C8H8O6Zn (C2/c): theory against experiment

Volume. Experiment gives 9.61 Å³/atom (100 K, diffraction). Calculations give 9.18 Å³/atom with r2SCAN+rVV10.